Simulation summary

Q: What does PBE give for TaCu (P4/mmm, tetragonal)?
A: The formation energy per atom is 0.13 eV per atom.

Task: estimate the PBEsol result for FePt (Imm2).
Answer: calculated band gap 0.00 eV
In experiments on FePt (P4/mmm), the band gap is 0 eV (metallic, no gap).

Q: What does PET-MAD-S 1.6 (machine-learned potential) give for ordered In0.2Ga0.8P0.4Sb0.6 (R3m, rhombohedral)?
A: The cell volume per atom is 26.4 Å³/atom.

Q: What does PET-OMAD-S+D3(BJ) (machine-learned potential) give for ordered WSe1.5Te0.5 (P3m1, trigonal) (P3m1 site ordering, fraction of unlike pairs = 24%)?
A: The cell volume per atom is 19.8 Å³/atom.

Task: estimate the MACE-MPA-0 (machine-learned potential) result for anatase-type stannic oxide (I4_1/amd, tetragonal) (lattice parameters set to ZrO2 values).
Answer: lowest zone-center optical phonon frequency (negative if imaginary) 119.2 cm^-1

Task: estimate the r²SCAN result for orthorhombic LaBCO (+1.6% (001) biaxial strain, out-of-plane dimension fixed) (remark: doubtful).
Answer: electronic density of states near the Fermi level (within about 0.4 eV) 0.314 states/eV per atom

Q: What does r²SCAN give for ZrOs2 (P6_3/mmc, hexagonal) (ε_biax = +2.4% in the (0001) plane)?
A: The cell volume per atom is 17.1 Å³/atom.
In experiments on unstrained ZrOs2 (P63/mmc), the volume is 16.57 Å³/atom (diffraction).

Q: What does SCAN give for Zr2Mo5CrN8 (P2/m, monoclinic) (at a pressure of 3 GPa)?
A: The electronic density of states near the Fermi level (within about 0.4 eV) is 0.440 states/eV per atom.

Q: What does HSE06 give for YSc2InN4 (Pmm2, orthorhombic) (+2% (001) biaxial strain, out-of-plane dimension fixed)?
A: The calculated lowest direct band-gap energy E_dir is 1.829 eV.

Q: What does TPSS give for ScTaO4 (Pc) (at 6 GPa)?
A: The me* is 1.32 mₑ.

Q: What does PBE give for ordered Hf0.5Zr0.5SiO4 (I-4m2, tetragonal) (ε_biax = -4.5% in the (110) plane)?
A: The calculated lowest direct band-gap energy E_dir is 4.997 eV.

Q: What does mBJ give for rutile MgF2 (P42/mnm) (-2.4% biaxial strain in the (001) plane)?
A: The calculated band gap is 11.02 eV.
When unstrained MgF2 (P42/mnm) is measured, the band gap is 12.0 eV.